Q: What does DFT (PBEsol) give for FeTeO₄ (space group Cmmm) (remark: not the ground state)?
A: The mean atomic volume is 11.5 A^3/atom.

Task: estimate the MS2 result for Ga₃InN₃As (space group P3m1) (+2.4% [0001] uniaxial strain, lateral dimensions fixed).
Answer: DOS near E_F (about ±0.2 eV) 0.112 states/eV per atom

Q: What does SevenNet-0 (machine-learned potential) give for MgZn₃O₄ (magnesium zinc oxide) (space group Cm) ([001] axis strained uniaxially by +1%)?
A: The mean atomic volume is 12.4 A^3/atom.

Task: estimate the PET-MAD-S 1.6 (machine-learned potential) result for cementite-type Ni₃C ([001] axis strained uniaxially by +3.6%).
Answer: mean atomic volume 9.2 A^3/atom

Q: What does HSE06@PBE give for CaSnO₃ (calcium tin oxide) (space group R-3)?
A: The calculated energy band gap is 4.75 eV.
As measured, CaSnO3 (R-3) has a band gap of 4.4 eV (powder, optical absorption).

Q: What does DFT (PBEsol) give for Co₂OTe (space group P3m1) ([11-20] axis strained uniaxially by +3.6%)?
A: The total magnetic moment per atom is 0.65 μB/atom.

Q: What does DFT (PBE) give for TaPV₂O₁₀ (space group Pm)?
A: The ΔE_f is -2.23 eV/atom.

Q: What does MACE-MPA-0 (machine-learned potential) give for CdAuAlSe₄ (cadmium gold aluminum selenide) (space group R3m)?
A: The C11 is 58.62 GPa, the C12 is 30.72 GPa, the C13 is 14.91 GPa, the C33 is 37.19 GPa and the C44 is 1.80 GPa.

Q: What does r2SCAN meta-GGA give for CuIn₅O₈ (copper indium oxide) (space group F-43m) ([001] axis strained uniaxially by +1.5%)?
A: The mean atomic volume is 13.4 A^3/atom.

Task: estimate the HSE06@PBE result for SnK₂GeCl₆ (space group Pm) (+1.5% isotropic strain within the (100) plane).
Answer: calculated minimum direct energy gap 3.912 eV

Q: What does DFT (PBE) give for MgPt₂In₃ intermetallic (space group R3m)?
A: The mean atomic volume is 22.2 A^3/atom.

Q: What does rSCAN give for CuAu-ordered Ga2AsSb (space group P-4m2)?
A: The mean atomic volume is 25.8 A^3/atom.

Task: estimate the r2SCAN meta-GGA result for Ta₃Ga intermetallic (space group Cmmm).
Answer: ΔE_f -0.11 eV/atom

Q: What does DFT (PBE) give for a sheet of HfSe2 (-0.8% biaxial strain in its plane)?
A: The strain energy per atom is 1.474 meV/atom and the mean in-plane stress (σ_xx + σ_yy)/2 (negative in compression) is -0.720 N/m.

Task: estimate the PBE+D3(BJ) result for CuO (copper oxide) (space group P6₃/mmc) (P = 3 GPa).
Answer: a 3.199 Å, c-axis lattice parameter 16.00 Å, D_calc 5.592 g/cc, mean distance to the closest neighbouring atom 1.847 Å, minimum distance from Cu to its nearest neighbors 1.847 Å and longest Cu–X distance (X = first-shell neighbor) 1.848 Å
When CuO (monoclinic, C2/c) at ambient pressure is measured, the density is 6.4 g/cm³ (298 K).

Task: estimate the DFT (PBE) result for Ti2GaAl (space group Pmmm) (-1% biaxial strain in the (001) plane).
Answer: a 2.796 Å, unit-cell parameter b 3.990 Å, c-axis lattice parameter 5.673 Å, D_calc 5.049 g/cc, mean distance to the closest neighbouring atom 2.796 Å and minimum distance from Ga to its nearest neighbors 2.796 Å

Task: estimate the DFT (PBEsol) result for NaK₃Te₂O₆ (space group P-3) (-1.2% isotropic strain within the (0001) plane).
Answer: harmonic mean of the directional hole effective masses 1.965 m0, strain energy per atom 1.569 meV/atom and avg. in-plane stress (+ = tension) -1.043 GPa

Q: What does HSE06@PBE give for Mg2Cd3ZnTe6 (space group C222)?
A: The calculated minimum direct energy gap is 1.994 eV.

Q: What does DFT (PBE) give for C15 Cr₂Nb (space group Fd-3m)?
A: The a is 6.941 Å, the D_calc is 7.822 g/cc, the mean distance to the closest neighbouring atom is 2.595 Å, the minimum distance from Nb to its nearest neighbors is 2.878 Å and the longest Nb–X distance (X = first-shell neighbor) is 3.006 Å.
When Cr2Nb (Fd-3m) is measured, a = 6.99 Å and the density is 7.7 g/cm³.

Task: estimate the PBE+U result for Ba₄MnTaO₈ (barium manganese tantalum oxide) (space group Cmmm).
Answer: a 5.870 Å, unit-cell parameter b 13.20 Å and c-axis lattice parameter 5.859 Å

Q: What does PET-OMAD-S (machine-learned potential) give for Ga₆InAlN₈ (gallium indium aluminum nitride) (space group P-42m) (+1% isotropic strain within the (001) plane)?
A: The strain energy per atom is 1.644 meV/atom and the avg. in-plane stress (+ = tension) is 2.181 GPa.

Task: estimate the rev-vdW-DF2 result for BAs (space group P63/mmc) (+0.5% biaxial strain in the (0001) plane).
Answer: mean atomic volume 18.4 A^3/atom
As measured, unstrained BAs (F-43m) has a volume of 13.63 Å³/atom (diffraction).

Task: estimate the DFT (PBE) result for Y₃Sc₂In₃N₈ (yttrium scandium indium nitride) (space group Pm) ([010] axis strained uniaxially by +1.5%).
Answer: electron band mass 0.24 m0

Task: estimate the r2SCAN meta-GGA result for TiWCN (space group P2/m).
Answer: DOS near E_F (about ±0.2 eV) 0.503 states/eV per atom